Calculations on tetragonal CsAgCl3 in I4/mmm, no. 139 (nonmagnetic calculation) with HSEsol yield a volume of 27.7 Å³/atom. In the lab, CsAgCl3 (I4/mmm) shows a volume of 28.23 Å³/atom (diffraction). With r2SCAN meta-GGA, we obtain for tetragonal NbBO4 in I41/a, no. 88 a volume of 8.2 Å³/atom. In the lab, NbBO4 (I41/amd) shows a volume of 8.81 Å³/atom (diffraction). Calculations on orthorhombic Rb2FeO3 in Fmmm, no. 69 with r2SCAN+U yield a volume of 20.6 Å³/atom. Calculations on orthorhombic LiLa2Ni2N3 in Immm, no. 71 with r2SCAN meta-GGA yield a volume of 16.6 Å³/atom. With HSE06 hybrid DFT, we obtain for orthorhombic lithium metatitanate in Cmc21, no. 36 a volume of 11.1 Å³/atom. In experiments on Li2TiO3 (C2/c), the volume is 8.86 Å³/atom (diffraction). With r2SCAN meta-GGA, we obtain for beta-LiAsSe2 a volume of 22.8 Å³/atom. Measurements on it find a volume of 21.74 Å³/atom (100 K, diffraction). Calculations on triclinic P2NH2S3 in P1, no. 1 with r2SCAN+D4 yield a volume of 18.9 Å³/atom. Calculations on monoclinic Tm3NiGe4 in Cc, no. 9 with DFT (PBE) yield a volume of 20.5 Å³/atom. Calculations on orthorhombic TiMo2H6 in Immm, no. 71 with r2SCAN meta-GGA yield a volume of 7.1 Å³/atom. With r2SCAN meta-GGA, we obtain for TlPb2F5 in I4/mcm a volume of 18.7 Å³/atom. With r2SCAN meta-GGA, we obtain for Ba7Mn16P16 in P4/mmm a volume of 21.1 Å³/atom. Calculations on Cs3NiBr5 in I4/mcm with DFT (PBE) yield a volume of 41.8 Å³/atom. Calculations on tetragonal ZrSnTe in P4/nmm, no. 129 with r2SCAN+rVV10 yield a volume of 24.2 Å³/atom. With r2SCAN meta-GGA, we obtain for monoclinic U2TaWN6 in C2/m, no. 12 a volume of 11.8 Å³/atom. Calculations on O3-sodium cobalt oxide in R-3m, no. 166 with r2SCAN+U yield a volume of 9.3 Å³/atom. With r2SCAN+U, we obtain for triclinic NiFeF6 in P-1, no. 2 a volume of 11.6 Å³/atom. Calculations on trigonal ordered Sr0.5Ca0.5Cu2S2 in P-3m1, no. 164 with r2SCAN+rVV10 yield a volume of 17.6 Å³/atom. Calculations on tetragonal Eu2Zn2Sb2O in P-4m2, no. 115 with DFT (PBE) yield a volume of 23.2 Å³/atom. Calculations on monoclinic ZnCoMnO3 in Cc, no. 9 with r2SCAN+U yield a volume of 12.3 Å³/atom. Calculations on monoclinic Co2CrTe4 in C2/m, no. 12 with r2SCAN meta-GGA yield a volume of 21.7 Å³/atom. With r2SCAN meta-GGA, we obtain for tetragonal silica in I4/mcm, no. 140 a volume of 12.9 Å³/atom. In the lab, SiO2 (P3121) shows a volume of 12.58 Å³/atom (diffraction). With DFT (PBE), we obtain for Cs3AlBi2 in Ibam a volume of 49.9 Å³/atom. Calculations on orthorhombic Fe2Ir in Cmcm, no. 63 with r2SCAN meta-GGA yield a volume of 13.0 Å³/atom. Calculations on tetragonal LiMnCrF6 in P42nm, no. 102 with r2SCAN meta-GGA yield a volume of 11.4 Å³/atom.